| Compound | Symmetry | Case | Method | Remark | Result | lab value |
|---|---|---|---|---|---|---|
| Ag2InSn | P3m1 | +1.6% biaxial strain in the (0001) plane | optB88-vdW | doubtful | N(E) within ~0.2 eV of E_F 0.371 states/eV per atom | - |
| tetragonal NaEuZn2 | P4/mmm | - | SevenNet-l3i5 (machine-learned potential) | not the ground state | cell volume per atom 25.3 Å³/atom | - |
| zinc-blende AlN | - | - | rVV10 | - | energy per atom referenced to the P-6m2 structure -422.0 meV per atom | - |
| ordered Cd0.5Zn0.5Br2 | - | 2D slab | DFT (PBEsol) | - | calculated band-gap energy 3.22 eV | - |
| trigonal ordered PbGe0.5Sn0.5 | P3m1 | - | PET-MAD-S 1.6 (machine-learned potential) | - | elastic stiffness constant C44 12.23 GPa; Voigt-Reuss-Hill Poisson ratio ν_VRH 0.328; polycrystalline longitudinal sound velocity 2.930 km/s; polycrystalline shear wave velocity 1.482 km/s; elastic-constant Debye temperature T_D 150.8 K | - |
| trigonal MgZn3S2Se2 | P3m1 | ε_[1-100] = +1%, uniaxial | DFT (PBEsol) | - | cell volume per atom 21.7 Å³/atom | - |
| orthorhombic BaNi2As4 | Fddd | - | DFT (PBE) | - | net magnetization 0.00 Bohr magnetons per atom | - |
| ScVC2 | R-3m | +1.2% biaxial strain in the (10-10) plane | DFT (PBE) | - | cell volume per atom 10.6 Å³/atom | - |
| trigonal ordered In0.25Ga0.75N | P3m1 | - | HSE06@PBE | - | calculated smallest valence-to-conduction band gap at the same k-point 1.435 eV | In0.25Ga0.75N (alloy, P63mc): band gap 2.55 eV (film, 105 nm, 295 K, optical transmission) |
| tetragonal Fe2IrPd | P4/mmm | -0.8% biaxial strain parallel to (001) | revPBE | doubtful: the average over energy may be far from the value at the Fermi level itself, and can even change the other way | N(E) within ~0.4 eV of E_F 0.770 states/eV per atom | - |
| hexagonal ordered In0.5Ga0.5S | P-6m2 | in the InGaSe2 lattice | PBE+D3(BJ) | - | polycrystalline shear modulus in the Voigt-Reuss-Hill approximation 11.64 GPa; polycrystalline Young's modulus (Hill) 26.32 GPa; elastic stiffness constant C11 62.91 GPa; elastic stiffness constant C12 11.99 GPa; elastic stiffness constant C13 0.41 GPa | - |
| tetragonal Ni2Cu2N | P4/mmm | ε_[110] = +1.6%, uniaxial | DFT (PBEsol) | - | average strain perpendicular to the loading direction -0.565 % | - |
| trigonal ordered Nb0.5Ta0.5N | P-3m1 | - | PET-OMat-S (machine-learned potential) | - | K_0 310 GPa | - |
| tetragonal Sr6CN2Te | P4/mmm | - | DFT (PBE) | doubtful: the gap is so narrow that the bands may be crossed or inverted | calculated band-gap energy 0.13 eV | - |
| rhombohedral ordered Sc0.5In0.5N | R-3m | -2.4% biaxial strain parallel to (0001) | WC | - | cell volume per atom 11.6 Å³/atom | - |
| Ta3NbC4 | Cmmm | -3% uniaxial strain along [010], other dimensions held | rev-vdW-DF2 | - | calculated band-gap energy 0.00 eV | - |
| tetragonal Ce2SnSiO8 | I-4m2 | +2% biaxial strain parallel to (110) | DFT (PBE) | - | lattice strain Δd/d_0 of the (110) planes -2.716 % | - |
| orthorhombic IrPtSi2 | Pmn21 | in the IrNiSi2 lattice | DFT (PBEsol) | - | calculated band-gap energy 0.00 eV | - |
| tetragonal EuAu2Al2 | P4/nmm | - | PBE+U | - | net magnetization 0.00 Bohr magnetons per atom | - |
| monoclinic SnGe2C3 | Cc | atomic ordering with P1 symmetry | DFT (PBEsol) | - | K_0 166 GPa | - |
| WPtS2Te2 | Cm | - | PET-MAD-S 1.6 (machine-learned potential) | without LO-TO splitting | maximum zone-center phonon frequency (no LO-TO splitting) 395 cm-1 | - |
| orthorhombic Cu2MnSnS4 | Fmm2 | - | WC | - | cell volume per atom 20.0 Å³/atom | - |
| orthorhombic Al2Nb | Fddd | - | DFT (LDA) | - | calculated band-gap energy 0.00 eV | - |
| monoclinic Ti2IrPdSi4 | Pm | ε_[010] = -1.5%, uniaxial | PET-OMat-S (machine-learned potential) | - | strain-induced change in total energy 0.920 meV per atom; tension-positive uniaxial stress -1.383 GPa | - |
| monoclinic LiFeS2O8 | C2/m | +0.75% biaxial strain parallel to (100) | SevenNet-l3i5 (machine-learned potential) | - | cell volume per atom 12.4 Å³/atom | - |
| GaSe | P63/mmc | started as wurtzite | r2SCAN+D3(BJ) | - | N(E) within ~0.2 eV of E_F 0.285 states/eV per atom; average electron speed at the Fermi level 6.449 10⁵ m/s; energy per atom referenced to the P-6m2 structure 336.6 meV per atom | - |
| HfS2 | - | 2D slab, uniaxially strained in-plane by +1.5%, normal to a shortest lattice vector | DFT (PBEsol) | - | lowest optical phonon frequency at Γ (imaginary shown as negative) 152.7 cm-1 | - |
| Al3GaN4 | Pm-3m | at 9 GPa | PET-OMat-S (machine-learned potential) | - | lowest optical phonon frequency at Γ (imaginary shown as negative) 217.6 cm-1 | - |
| orthorhombic Cs2AgInBr3Cl3 | Cmmm | - | DFT (r2SCAN) | - | cell volume per atom 32.2 Å³/atom | - |
| α-GeS | - | uniaxial strain ∥ [010]: +2%, transverse dimensions constant | rev-vdW-DF2 | - | ⟨d_NN⟩ 2.452 angstrom; distance from germanium to the closest atom in its first coordination shell 2.452 angstrom; maximum first-shell Ge–neighbour separation r_max 2.487 angstrom | - |
| W5HfSi9 | Fmm2 | - | PET-OMat-S (machine-learned potential) | - | polycrystalline shear modulus in the Voigt-Reuss-Hill approximation 117.1 GPa; polycrystalline Young's modulus (Hill) 294.2 GPa | - |
| tetragonal CoNiSi4 | P4/mmm | -1% biaxial strain parallel to (001) | MACE-MPA-0 (machine-learned potential) | - | strain-induced change in total energy 1.575 meV per atom; average in-plane stress (tensile positive) -1.929 GPa | - |